Task: estimate the DFT (PBEsol) result for Se2 Y1 (space group P4/nmm).
Answer: volume 22.1 Å³/atom

Task: estimate the DFT (r2SCAN) result for Bi2 Zn3 (space group P-3m1).
Answer: volume 24.1 Å³/atom

Q: What does DFT (r2SCAN) give for Ba2 Lu2 O5 (space group C2/m)?
A: The volume is 17.9 Å³/atom.

Task: estimate the r2SCAN-L result for SiC (space group P-3m1).
Answer: volume 10.6 Å³/atom
Experimentally, SiC (R3m) has a volume of 10.33 Å³/atom (diffraction).

Q: What does DFT (PBEsol) give for CaPt2AlSn (space group P4/nmm) (-1% uniaxial strain along [110])?
A: The volume is 19.9 Å³/atom.

Q: What does DFT (r2SCAN) give for Fe1 Ru2 Ti3 (space group P4/mmm) (pressurized to 12 GPa)?
A: The volume is 13.3 Å³/atom.

Task: estimate the DFT (r2SCAN) result for ZrTi3B2 (space group P-1) (-0.75% biaxial strain in the (100) plane).
Answer: volume 13.8 Å³/atom

Q: What does DFT (r2SCAN) give for C1 Cr1 Hf4 N4 (space group I4mm)?
A: The volume is 11.4 Å³/atom.

Task: estimate the MACE-MPA-0 (machine-learned potential) result for CrTe2 (space group Pnnm) (remark: not the ground state).
Answer: volume 25.8 Å³/atom

Q: What does DFT (PBEsol) give for Ti5Ge2Si3 (space group P2/m) (at 1.5 GPa)?
A: The volume is 14.4 Å³/atom.

Q: What does DFT (r2SCAN) give for C1 Fe2 Ge2 Hf1 Y1 (space group Cm)?
A: The volume is 14.8 Å³/atom.

Task: estimate the DFT (PBEsol) result for ordered HfSn0.5Ge0.5O4 (space group Pmmn).
Answer: volume 11.6 Å³/atom